First-principles data

Q: What does EAM (force field) give for Ni5Ag (P4/mmm) (remark: without LO-TO splitting)?
A: The maximum zone-center phonon frequency (no LO-TO splitting) is 294 1/cm.

Q: What does DFT-PBEsol give for Sc3InN4 (Pmmn) (remark: without LO-TO splitting)?
A: The maximum zone-center phonon frequency (no LO-TO splitting) is 636 1/cm.

Measurements on MgSiO3 (R-3) find a highest zone-centre phonon of 802 cm⁻¹ (powder, 293 K, Raman spectroscopy).
Task: estimate the DFT (r2SCAN) result for MgSiO3 (Ibam) (remark: without LO-TO splitting).
Answer: maximum zone-center phonon frequency (no LO-TO splitting) 1122 1/cm

Q: What does DFT-PBEsol give for Mn6InGaC2 (Fm-3m) (+2% uniaxial strain along [001]) (remark: without LO-TO splitting)?
A: The maximum zone-center phonon frequency (no LO-TO splitting) is 719 1/cm.

Q: What does DFT (r2SCAN) give for Pb4SSe2Te (P4mm) (remark: without LO-TO splitting)?
A: The maximum zone-center phonon frequency (no LO-TO splitting) is 202 1/cm.

Task: estimate the PET-OMat-S (machine-learned potential) result for MoTaCN (P31m) (remark: without LO-TO splitting).
Answer: maximum zone-center phonon frequency (no LO-TO splitting) 752 1/cm

Q: What does r²SCAN+D4 give for Sr2P2O7 (C2/m) (+1.12% [001]/[010] shear strain) (remark: without LO-TO splitting)?
A: The maximum zone-center phonon frequency (no LO-TO splitting) is 1107 1/cm.

Q: What does DFT-PBEsol give for Ag2CdGeSeTe3 (Cm) (+2% strain applied along the [100] axis) (remark: without LO-TO splitting)?
A: The maximum zone-center phonon frequency (no LO-TO splitting) is 231 1/cm.

Q: What does DFT (LDA) give for SnH4 (C2/c) (under 3 GPa pressure) (remark: doubtful: it relaxed to a cell whose proportions differ from the given one's by over 8%; without LO-TO splitting)?
A: The maximum zone-center phonon frequency (no LO-TO splitting) is 1904 1/cm.

Q: What does DFT (LDA) give for LaHgPO (P4/nmm) (remark: without LO-TO splitting)?
A: The maximum zone-center phonon frequency (no LO-TO splitting) is 423 1/cm.

Q: What does hybrid DFT (HSE06) give for AuGeBi (P3m1) (remark: without LO-TO splitting)?
A: The maximum zone-center phonon frequency (no LO-TO splitting) is 155 1/cm.

Task: estimate the hybrid DFT (HSE06) result for CuSnPTe (R3m) (remark: without LO-TO splitting).
Answer: maximum zone-center phonon frequency (no LO-TO splitting) 329 1/cm